Computed values

Crystal, Symmetry, Case, lab value, Theory, Remark, Theoretical Eg [eV]
GeBi3SbSe7, "P3m1, #156", -, -, r2SCAN+rVV10, -, 0.4
ZnCu3PdV3, "P4mm, #99", -, -, LDA, -, 0.0
Cd7SnS4Se4, Cmmm, -, -, PBE, -, 0.0
titania-II, "Pbcn, #60", -, "TiO2 (Pbcn): band gap = 3.18 eV (powder, nanostructure, valence-loss EELS and UV-VIS diffuse reflectance)", RPBE, -, 2.7
AlGa2N3, "P63mc, #186", -, "AlGa2N3 (alloy, P63mc): band gap = 4.09 eV (film, photoluminescence peak)", HSE06@PBE, -, 3.6
gallium(II) sulfide, "R3m, #160", -, "GaS (3-layer polytype, R3m): band gap = 2.53 eV (nanostructure, optical)", PBE+D3(BJ), -, 1.5
germanium(IV) sulfide, "P42/nmc, #137", -, "GeS2 (amorphous): optical gap = 3.2 eV (298 K, approximate)", GW (G0W0@PBE), -, 2.2
SiGe, R-3m, -, "Si0.5Ge0.5 (alloy, amorphous): optical gap = 1.45 eV (film, hydrogenated a-Si,Ge:H, about 50 at.% Ge, glow discharge, Tauc plot)", PBE, -, 0.4
In2ClI, "Amm2, #38", -0.75% uniaxial strain parallel to [010], -, HSE06@PBE, -, 1.4
Hf2LaNaO6, "P4/mmm, #123", -, -, r²SCAN, -, 4.2
3C-gallium(III) phosphide, -, -, "band gap = 2.35 eV (zincblende, 0 K)", PBE+D3(BJ), -, 1.6
Ti3CN2, "C2/m, #12", -, -, LDA, -, 0.0
VAlTe4, -, freestanding sheet, -, HSE06, not the ground state, 0.0
TlMgGe, "P63mc, #186", -, -, PBEsol, -, 0.0
ZrSi4C5, "P3m1, #156", -, -, HSE06@PBE, -, 1.4
beta-copper mercury iodide, -, -, "Cu2HgI4 (I-42m): band gap = 1.96 eV (film, optical measurement)", PBEsol0, -, 2.1
rutile SnO2, P42/mnm, "+1.5% biaxial strain in the (110) plane, other dimensions held", unstrained SnO2 (P42/mnm): band gap = 3.6 eV (bulk), r²SCAN, -, 1.4
molybdenum disulphide, -, freestanding sheet, -, HSE06, -, 2.3
PbBaPI, "Pmm2, #25", -, -, PBE+D3(BJ), doubtful: the gap is so narrow that the bands may be crossed or inverted, 0.1
tetrataenite (NiFe), -, -1% (001) biaxial strain, -, LDA, -, 0.0
In2AlP2As, Imm2, -, -, PBE0@PBE, -, 2.4
CuSb2GaS5, "P3m1, #156", -, -, LDA, -, 0.0
SrMg2Pb, P4/mmm, -, -, WC, -, 0.0
Mn2FeCSi, "P4/mmm, #123", -, -, PBE, -, 0.0
PbGe, F-43m, -, -, MS2, -, 0.0
AgPt3Au2, C2, "+1.6% biaxial strain in the (001) plane, other dimensions held", -, optB88-vdW, -, 0.0
AlGaIn2O6, "Cm, #8", -, -, r²SCAN, -, 2.3
CrNb2Zr2C5, "R-3m, #166", -, -, PBE, doubtful, 0.0
Al3Ga2P5, "I-4m2, #119", under 1.5 GPa, -, HSE06, -, 2.3
Sn6C5Ge, "Pmm2, #25", -, -, optB86b-vdW, -, 0.0
CuNiV, "Imm2, #44", "uniaxial [001] strain of +3%, laterally clamped", -, vdW-DF-cx, -, 0.0
PbZrO3, P4mm, on the lattice of PbTiO3, -, rev-vdW-DF2, doubtful, 2.2